DFT results

With MS-PBEl, we obtain for chromium tetraboride (CrB4) (space group Immm) a heat of formation of -0.23 eV atom⁻¹.
With PBEsol, we obtain for V4CN3 (space group Cmm2) a heat of formation of -1.08 eV atom⁻¹.
With r²SCAN, we obtain for Ti6CdCu2 (space group Fmmm) a heat of formation of -0.07 eV atom⁻¹.
Calculations on Be2Sn2P3As (space group C2) with LDA (remark: doubtful: it includes the strain energy of another functional's geometry) yield a heat of formation of -0.22 eV atom⁻¹.
With LAK, we obtain for PtPdSrBaH8 (space group Cm) (remark: doubtful: it includes the strain energy of another functional's geometry) a heat of formation of -0.59 eV atom⁻¹.
Calculations on CdAgAsS4 (space group I-4) with MACE-MPA-0 (machine-learned potential) yield a heat of formation of -0.18 eV atom⁻¹.
With PET-OMat-S (machine-learned potential), we obtain for Au4MnHf (space group C2/m) a heat of formation of -0.38 eV atom⁻¹.
Calculations on Cs2HfCl4Br2 (space group I4/mmm) with PET-OMAD-S (machine-learned potential) yield a heat of formation of -2.00 eV atom⁻¹.
Calculations on AlGaPt2Zr2 (space group P-6m2) with MACE-MPA-0 (machine-learned potential) yield a heat of formation of -0.97 eV atom⁻¹.
With optB86b-vdW, we obtain for Ni2MnPt6Fe3 (space group C2/m) (remark: not the ground state; doubtful: it includes the strain energy of another functional's geometry) a heat of formation of -0.19 eV atom⁻¹.
With rVV10, we obtain for HfSnS4 (space group C2/m) a heat of formation of -1.04 eV atom⁻¹.
With WC, we obtain for Ti2MoSn (space group Ama2) (remark: doubtful: it includes the strain energy of another functional's geometry) a heat of formation of -0.27 eV atom⁻¹.
With HSE06, we obtain for Ag4Ta3Sc (space group I4mm) a heat of formation of 0.17 eV atom⁻¹.
Calculations on HgAg2GeTeSSe2 (space group P1) with r²SCAN yield a heat of formation of -0.22 eV atom⁻¹.
With r2SCAN+rVV10, we obtain for Ga3CuP2Se2 (space group P-4m2) a heat of formation of -0.53 eV atom⁻¹.
As measured, InS (Pnnm) has a formation enthalpy of -140 kJ/mol (298 K, thermochemical tables). Calculations on indium monosulfide (InS) (space group R-3m) with MS-B86bl (remark: doubtful: it includes the strain energy of another functional's geometry) yield a heat of formation of -0.47 eV atom⁻¹.
Calculations on IrPTe (space group Pca2_1) with r²SCAN yield a heat of formation of -0.58 eV atom⁻¹.
Calculations on V2ScYO8 (space group I-4) with r2SCAN+D3(BJ)-ATM yield a heat of formation of -3.21 eV atom⁻¹.
Calculations on In2Zn2SrBa (space group P-3m1) with r²SCAN yield a heat of formation of -0.43 eV atom⁻¹.
Calculations on CrTiNa2S4 (space group P2/m) with HSE06 yield a heat of formation of -1.40 eV atom⁻¹.
Calculations on TaCs3Te2Po2 (space group Fmm2) with r²SCAN yield a heat of formation of -0.90 eV atom⁻¹.
With TPSS, we obtain for GaZn3ScSe6 (space group R3m) (remark: doubtful: it includes the strain energy of another functional's geometry) a heat of formation of -0.86 eV atom⁻¹.
Calculations on HgHf2Ti (space group P4/mmm) with MACE-MPA-0 (machine-learned potential) yield a heat of formation of -0.06 eV atom⁻¹.
With LAK, we obtain for AgBaSiGe2 (space group I4mm) (remark: doubtful: it includes the strain energy of another functional's geometry) a heat of formation of -0.14 eV atom⁻¹.
With MS2, we obtain for SnFe5 (space group P-3m1) (remark: doubtful: it includes the strain energy of another functional's geometry) a heat of formation of -0.01 eV atom⁻¹.
Calculations on Au2Nb3Ta5 (space group Amm2) with LDA (remark: doubtful: it includes the strain energy of another functional's geometry) yield a heat of formation of -0.05 eV atom⁻¹.
Calculations on HfSe2Br2 (space group C2/m) with r2SCAN+D3(BJ) yield a heat of formation of -1.35 eV atom⁻¹.
Calculations on GaCa2Ge (space group Amm2) with PET-MAD-S 1.6 (machine-learned potential) yield a heat of formation of -0.68 eV atom⁻¹.
With PET-OMat-S (machine-learned potential), we obtain for SrCuAs (space group P63/mmc) a heat of formation of -0.80 eV atom⁻¹.
Calculations on Sn2Li2NaCsS4 (space group Cm) with r²SCAN yield a heat of formation of -1.05 eV atom⁻¹.
Calculations on Zn2HgSSe2 (space group Cm) with PBEsol yield a heat of formation of -0.54 eV atom⁻¹.
With MACE-MPA-0 (machine-learned potential), we obtain for Ti2TaC (space group P6_3/mmc) a heat of formation of -0.47 eV atom⁻¹.